Calculated properties

With PBE0, we obtain for Cd2VAsO7 [Cm, #8] a calculated band gap of 5.31 eV.
With PBEsol, we obtain for Sr3CaHF7 [Amm2, #38] a volume of 15.3 Å³/atom.
With PBEsol, we obtain for the calcium gold arsenide CaAuAs [P6_3/mmc, #194] an elastic constant C44 of 25.74 GPa.
Calculations on wurtzite GaAs with revPBE (remark: doubtful: the gap is so narrow that the bands may be crossed or inverted) yield a calculated smallest direct gap of 0.085 eV. In experiments on GaAs (F-43m), the band gap is 1.43 eV (bulk).
Calculations on NaAgClBr [R3m] (-1.5% biaxial strain in the (0001) plane) with PBEsol yield a calculated smallest direct gap of 2.213 eV.
Calculations on the platinum telluride PtTe2 [P-3m1, #164] (uniaxial strain ε = +2% along [0001]) with rev-vdW-DF2 yield a volume of 25.4 Å³/atom. In experiments on unstrained PtTe2 (P-3m1), the volume is 24.43 Å³/atom (diffraction).
Calculations on the platinum cobalt nickel silicide PtCo2NiSi8 [C2/m, #12] with LAK yield a density of states within about 0.4 eV of the Fermi level of 0.180 states/eV per atom.
Calculations on SnSeS [P1, #1] with PBE+D3(BJ) yield a longest distance from Se to its first shell of neighbours of 2.734 Å.